With DFT (LDA), we obtain for Pd5Co2Mn (space group Cmmm) a net spin moment of 1.13 μB/atom.
Calculations on NiCo (space group Pm-3m) with MS1 yield a net spin moment of 1.29 μB/atom. In the lab, NiCo (alloy, Fm-3m) shows a saturation moment per atom of 1.235 μB (magnetic induction).
Calculations on Cu2AgScF8 (space group I-4) (+3.6% biaxial (001) strain at constant perpendicular cell length) with DFT-HSE06 yield a net spin moment of 0.17 μB/atom.
With DFT (LDA), we obtain for FeUS3 (space group Cmcm) (+1.6% uniaxial deformation along [001]) a net spin moment of 0.40 μB/atom.
With HISS, we obtain for NpLi3S4 (space group Pmmm) a net spin moment of 0.25 μB/atom.
With BEEF-vdW, we obtain for MnNiSn (space group Cmcm) a net spin moment of 1.19 μB/atom.
With HSE06+D3, we obtain for C14H20CuF12N2O2 (space group P2/c) a net spin moment of 0.02 μB/atom.
With optPBE-vdW, we obtain for InRuF6 (space group R-3m) (remark: not the ground state) a net spin moment of 0.37 μB/atom.
Calculations on VO2 (space group Pnnm) (lattice parameters set to MnO2 values) with DFT-PBEsol yield a net spin moment of 0.33 μB/atom.
Calculations on RhPrSi (space group P4/nmm) with HISS yield a net spin moment of 0.77 μB/atom.
With DFT (LDA), we obtain for Cr2Te2BrI (space group Pmm2) (antiferromagnetic order between adjacent (010) planes) a net spin moment of 0.01 μB/atom.
With DFT-PBEsol, we obtain for Ag14RuCo (space group Cmmm) a net spin moment of 0.10 μB/atom.
With DFT-PBEsol, we obtain for AgNiCr2 (space group P4/mmm) (lattice parameters set to Cr2NiCu values) a net spin moment of 0.00 μB/atom.
With DFT-HSE06, we obtain for Zn2MnMgN (space group P4/mmm) (lattice parameters set to MgMnNi2N values) a net spin moment of 0.57 μB/atom.
Calculations on Pt2CoCr (space group P4/mmm) with DFT (LDA) (remark: doubtful) yield a net spin moment of 0.28 μB/atom.
With DFT-HSE06, we obtain for Fe3MnB4 (space group C2/m) a net spin moment of 1.22 μB/atom.
Calculations on MnSrP2 (space group I4/mmm) (pressure: 1.5 GPa) with WC yield a net spin moment of 0.00 μB/atom.
Calculations on CrCu2SiSe4 (space group Pmn2_1) (biaxially strained by +2.4% in the (100) plane) with DFT-PBEsol yield a net spin moment of 0.50 μB/atom.
Calculations on NbTi2CrN4 (space group Cm) (parallel spins) with DFT-r2SCAN yield a net spin moment of 0.28 μB/atom.
With DFT-PBEsol, we obtain for Mn2CoGe (space group F-43m) (at 8 GPa) a net spin moment of 0.75 μB/atom. When Mn2CoGe (F-43m) at ambient pressure is measured, the saturation moment per atom is 0.7475 μB (polycrystal, 5 K, SQUID).
With DFT-HSE06, we obtain for Au2Fe3Ho (space group P6/mmm) (lattice parameters set to HoFe3Cu2 values) (remark: doubtful: the run may have ended in a false, metastable or unconverged electronic or spin state) a net spin moment of 1.98 μB/atom.
Calculations on V2Pt2Se5Te3 (space group P3m1) with DFT-HSE06 yield a net spin moment of 0.19 μB/atom.
Calculations on GaMo4Te4Se4 (space group F-43m) (biaxially strained by -1.5% in the (001) plane) with DFT-r2SCAN yield a net spin moment of 0.08 μB/atom.
Calculations on Tl2MnGeTe4 (space group I-42m) with WC yield a net spin moment of 0.00 μB/atom.
Calculations on CoSr2O3H (space group Immm) with r²SCAN+SOC (remark: doubtful) yield a net spin moment of 0.26 μB/atom.
Calculations on La2FeTe (space group R-3m) with WC yield a net spin moment of 0.33 μB/atom.
Calculations on V4ZrSe10 (space group P-3m1) with DFT-HSE06 yield a net spin moment of 0.27 μB/atom.
With DFT-PBEsol, we obtain for Fe12Si5 (space group R32) a net spin moment of 1.24 μB/atom.
With DFT-PBEsol, we obtain for Ir2Co7Y3 (space group R-3m) a net spin moment of 0.49 μB/atom.
With MS1, we obtain for SnAgRhMn (space group F-43m) a net spin moment of 1.06 μB/atom.
Calculations on Fe5Pt4Mn (space group P4/m) with DFT (LDA) yield a net spin moment of 1.78 μB/atom.
Calculations on RuTi3 (space group Fm-3m) (pressure: 5 GPa) with SCAN yield a net spin moment of 0.72 μB/atom.